formula, symmetry, theory, result, measured
Pb2SiO4, P21/c, B3LYP, electronic dielectric constant 4.04; frequency of the lowest Γ-point optical mode -25 cm-1; maximum phonon frequency ω_max at Γ (with NAC) 934 cm-1, -
ordered ZnZr₀.₈₇₅Ti₀.₁₂₅N₂, #6, r²SCAN, electronic dielectric constant 6.75; frequency of the lowest Γ-point optical mode 68 cm-1; maximum phonon frequency ω_max at Γ (with NAC) 761 cm-1; mean polar phonon frequency 300 cm-1, -
BaScHfSbSe6, Pc, HSEsol, electronic dielectric constant 8.89; frequency of the lowest Γ-point optical mode 35 cm-1; maximum phonon frequency ω_max at Γ (with NAC) 279 cm-1, -
ordered W₀.₆Mo₀.₄Te₁.₂S₀.₈, #1, r²SCAN, electronic dielectric constant 12.07; lowest optical phonon frequency 78 cm-1; maximum phonon frequency ω_max at Γ (with NAC) 397 cm-1; maximum principal refractive index n_max 3.93; ⟨Z*⟩(Mo) -2.18 e, -
O7 Pb1 Ti3, #11, HSE06, electronic dielectric constant 5.35; frequency of the lowest Γ-point optical mode 51 cm-1; maximum phonon frequency ω_max at Γ (with NAC) 931 cm-1, -
ordered W₀.₅Mo₀.₅S₄, #38, r²SCAN, electronic dielectric constant 8.15, -
Be1 Ge1 O5 Ti1, #62, r²SCAN, electronic dielectric constant 4.39; frequency of the lowest Γ-point optical mode 55 cm-1; maximum phonon frequency ω_max at Γ (with NAC) 1119 cm-1, -
Zr7TiNb8O24N8, P1, HSE06, electronic dielectric constant 6.35; frequency of the lowest Γ-point optical mode 96 cm-1; maximum phonon frequency ω_max at Γ (with NAC) 831 cm-1, -
Bi1 Fe2 O6 Sb1, #146, "HSE06, on the structure from r2SCAN+U", electronic dielectric constant 5.77, -
Sr3SiO5, P4/ncc, r2SCAN0, electronic dielectric constant 3.00; frequency of the lowest Γ-point optical mode 60 cm-1; maximum phonon frequency ω_max at Γ (with NAC) 1027 cm-1, -
B2 Ba2 Mg1 O6, #166, r2SCAN0, electronic dielectric constant 3.08; frequency of the lowest Γ-point optical mode 63 cm-1; maximum phonon frequency ω_max at Γ (with NAC) 1377 cm-1, -
SnGe7Te8, R3m, r²SCAN, electronic dielectric constant 36.44, -
O2 Te1, #152, HSE06, electronic dielectric constant 4.20; frequency of the lowest Γ-point optical mode 113 cm-1; maximum phonon frequency ω_max at Γ (with NAC) 813 cm-1, "O2 Te1 (alpha, tetragonal paratellurite, P41212): electronic permittivity = 5.38 (single crystal, along c, 300 K, FT-IR reflectance)"
Cd1 Ga1 Ge1 In1 N4, #7, r2SCANh, electronic dielectric constant 5.86; maximum phonon frequency ω_max at Γ (with NAC) 784 cm-1, -
fergusonite YTaO₄, #15, r²SCAN, electronic dielectric constant 4.29; frequency of the lowest Γ-point optical mode 115 cm-1; maximum phonon frequency ω_max at Γ (with NAC) 834 cm-1; ω_min of the polar optical modes 159 cm-1; birefringence Δn at zero frequency 1.77, -
Na2BeF4, Ama2, r²SCAN, electronic dielectric constant 1.80; lowest optical phonon frequency 60 cm-1; maximum phonon frequency ω_max at Γ (with NAC) 927 cm-1; reciprocal effective permittivity for polarons (1/ε∞ − 1/ε0) 0.388, -
Al2 Mg1 P4 Si1, #26, r²SCAN, electronic dielectric constant 7.57; frequency of the lowest Γ-point optical mode 82 cm-1; maximum phonon frequency ω_max at Γ (with NAC) 515 cm-1; mean polar phonon frequency 412 cm-1, -
C2 Ca1 Mn1 O6, #147, "HSE06, on the structure from r2SCAN+U", electronic dielectric constant 2.63, -
O11 V2 W2, #2, r2SCAN+U, electronic dielectric constant 5.45; lowest optical phonon frequency 34 cm-1; maximum phonon frequency ω_max at Γ (with NAC) 1076 cm-1; maximum principal refractive index n_max 2.51; largest principal Born effective charge of W 11.02 e, -
Ge1 La2 O2 P2, #115, r2SCANh, electronic dielectric constant 8.34; frequency of the lowest Γ-point optical mode 76 cm-1; maximum phonon frequency ω_max at Γ (with NAC) 575 cm-1, -
Cr4Ti5GeO18, P1, "HSE06, on the structure from r2SCAN+U", electronic dielectric constant 5.26, -
B2 Cs1 O6 Ta1, #31, r²SCAN, electronic dielectric constant 3.21; frequency of the lowest Γ-point optical mode 14 cm-1; maximum phonon frequency ω_max at Γ (with NAC) 1533 cm-1, -
Si2BAsO8, P-4, r²SCAN, electronic dielectric constant 2.56; frequency of the lowest Γ-point optical mode 65 cm-1; maximum phonon frequency ω_max at Γ (with NAC) 1181 cm-1, -
AgSbS2, Cm, HSE06, electronic dielectric constant 9.28; frequency of the lowest Γ-point optical mode 42 cm-1; maximum phonon frequency ω_max at Γ (with NAC) 340 cm-1, -
Al2 Cs1 O6 Ta1, #88, HSE06, electronic dielectric constant 2.44; frequency of the lowest Γ-point optical mode 19 cm-1; maximum phonon frequency ω_max at Γ (with NAC) 1018 cm-1, -
O3 W1, #9, r2SCAN+U, electronic dielectric constant 4.32; lowest optical phonon frequency 51 cm-1; maximum phonon frequency ω_max at Γ (with NAC) 1006 cm-1; maximum principal refractive index n_max 2.08; largest principal Born effective charge of W 12.50 e, O3 W1 (P21/c): electronic permittivity = 5 (300 K)
F1 H2 N1 Zn1, #107, r²SCAN, electronic dielectric constant 2.35; frequency of the lowest Γ-point optical mode 44 cm-1; maximum phonon frequency ω_max at Γ (with NAC) 3548 cm-1; mean polar phonon frequency 64 cm-1, -
Ag1 Au1 Cl2, #166, HSEsol, electronic dielectric constant 3.81; frequency of the lowest Γ-point optical mode 58 cm-1; maximum phonon frequency ω_max at Γ (with NAC) 357 cm-1, -
Cu2 Se3 Si1, #9, r2SCANh, electronic dielectric constant 8.55; frequency of the lowest Γ-point optical mode 53 cm-1; maximum phonon frequency ω_max at Γ (with NAC) 462 cm-1, -
Ga2IrNb3O12, P21/c, r²SCAN, electronic dielectric constant 6.94; lowest optical phonon frequency -155 cm-1; maximum phonon frequency ω_max at Γ (with NAC) 830 cm-1; maximum principal refractive index n_max 2.79; largest principal Born effective charge of Nb 11.01 e, -
TiO(SeO3), C2/c, r²SCAN, electronic dielectric constant 4.87, -
K2MgTe2, Cmc21, r²SCAN, electronic dielectric constant 4.15, -